With PBE+D3(BJ), we obtain for Ga2SbBr [Cm] a lattice parameter a of 16.09 angstrom, a b lattice parameter of 4.296 angstrom, a c of 10.28 angstrom, a calculated density of 4.982 g cm⁻³, a mean NN distance of 2.613 angstrom and a conventional unit-cell parameter β of 106.3 degrees.
Calculations on YFe₆Ga₂Ge₄ [Cmcm, orthorhombic] with PBE yield a lattice parameter a of 8.210 angstrom, a b lattice parameter of 17.49 angstrom and a c of 5.078 angstrom.
With PBEsol, we obtain for KFeZr₂O₆ [Amm2, orthorhombic] (remark: not the ground state) a lattice parameter a of 8.151 angstrom, a b lattice parameter of 5.674 angstrom, a c of 6.035 angstrom, a calculated density of 4.442 g cm⁻³ and a mean NN distance of 2.066 angstrom.
With PBEsol, we obtain for Cr₂AlB₂ MAB phase (ε_biax = +0.5% in the (100) plane) a lattice parameter a of 2.896 angstrom, a b lattice parameter of 11.03 angstrom, a c of 2.916 angstrom, a calculated density of 5.441 g cm⁻³, a mean NN distance of 2.013 angstrom and a shortest Cr nearest-neighbour distance of 2.149 angstrom. Experiment gives Cr2AlB2 (Cmmm) a = 2.939, b = 11.06, c = 2.971 Å (powder X-ray diffraction, on the paper's own axes).
Calculations on TiPtPd₂Si₄ [Pm, monoclinic] with PBE yield a lattice parameter a of 5.850 angstrom, a b lattice parameter of 3.201 angstrom, a c of 6.532 angstrom, a calculated density of 7.713 g cm⁻³, a mean NN distance of 2.493 angstrom and a conventional unit-cell parameter β of 90.44 degrees.
Calculations on ordered Si₀.₅Sn₀.₅ [I-4m2, tetragonal] (at 3 GPa) with PBEsol yield a lattice parameter a of 5.241 angstrom, a c of 2.945 angstrom, a calculated density of 6.025 g cm⁻³, a mean NN distance of 2.722 angstrom, a shortest Sn nearest-neighbour distance of 2.722 angstrom and a longest Sn bond length in the first coordination shell of 2.945 angstrom.
With PBEsol, we obtain for paraelectric hexagonal YMnO3 [P63/mmc] (spins ferromagnetic) a lattice parameter a of 3.565 angstrom, a c of 11.17 angstrom, a calculated density of 5.183 g cm⁻³ and a mean NN distance of 1.976 angstrom. As measured, YMnO3 (hexagonal, P63cm) has a density of 5.14 g/cm³ (single crystal).
Calculations on ordered Cs₀.₅Rb₀.₅BiF₄ [P2/m, monoclinic] (ε_biax = -1% in the (010) plane) with PBEsol yield a lattice parameter a of 7.171 angstrom, a b lattice parameter of 4.212 angstrom, a c of 7.797 angstrom, a calculated density of 5.842 g cm⁻³, a mean NN distance of 2.392 angstrom and a shortest F nearest-neighbour distance of 2.225 angstrom.
Calculations on ZnNi₂O₄ [I4₁/a, tetragonal] with PBE+U yield a lattice parameter a of 5.938 angstrom and a c of 8.123 angstrom.
With PBEsol, we obtain for SnTeO₄ [Cmmm, orthorhombic] a lattice parameter a of 6.957 angstrom, a b lattice parameter of 6.973 angstrom, a c of 3.300 angstrom, a calculated density of 6.437 g cm⁻³, a mean NN distance of 2.098 angstrom and a shortest Te nearest-neighbour distance of 2.170 angstrom.
With PBE+U, we obtain for LiScVO₄ [Imma, orthorhombic] a lattice parameter a of 5.986 angstrom, a b lattice parameter of 6.289 angstrom and a c of 8.496 angstrom.
With PBEsol, we obtain for Zn3O4 [Fd-3m] (-1.2% biaxial strain in the (111) plane) a lattice parameter a of 8.372 angstrom, a calculated density of 5.891 g cm⁻³, a mean NN distance of 1.959 angstrom, a shortest Zn nearest-neighbour distance of 1.930 angstrom, a longest Zn bond length in the first coordination shell of 2.027 angstrom and a perpendicular strain ε⊥ along the (111) normal of 1.154 %.
Calculations on SnSO₄ [Pnma, orthorhombic] (at 9 GPa) with rVV10 yield a lattice parameter a of 8.156 angstrom, a b lattice parameter of 5.235 angstrom, a c of 6.730 angstrom, a calculated density of 4.964 g cm⁻³, a mean NN distance of 1.660 angstrom and a shortest O nearest-neighbour distance of 1.477 angstrom. Measurements on SnSO4 (Pnma) find a = 8.799, b = 5.319, c = 7.115 Å (diffraction, on the paper's own axes). Measurements on SnSO4 (Pnma) at ambient pressure find a density of 4.15 g/cm³ (experimental, not X-ray).
With r²SCAN, we obtain for Sn2Si3 [Cm] (+1% biaxial strain in the (001) plane) a lattice parameter a of 13.86 angstrom, a b lattice parameter of 4.183 angstrom, a c of 10.22 angstrom, a calculated density of 4.149 g cm⁻³, a mean NN distance of 2.494 angstrom and a shortest Si nearest-neighbour distance of 2.389 angstrom.
Calculations on NbWTi₂O₈ [Pm, monoclinic] (ε_biax = +3.6% in the (100) plane) with PBEsol yield a lattice parameter a of 4.536 angstrom, a b lattice parameter of 2.995 angstrom, a c of 9.842 angstrom, a calculated density of 6.215 g cm⁻³, a mean NN distance of 1.970 angstrom and a shortest O nearest-neighbour distance of 1.925 angstrom.
With PBE, we obtain for Cu2TlInSe4 [I-4] (+1.2% uniaxial strain along [001]) a lattice parameter a of 5.883 angstrom, a c of 12.07 angstrom, a calculated density of 6.059 g cm⁻³, a mean NN distance of 2.511 angstrom, a shortest Cu nearest-neighbour distance of 2.445 angstrom and a longest Cu bond length in the first coordination shell of 2.451 angstrom.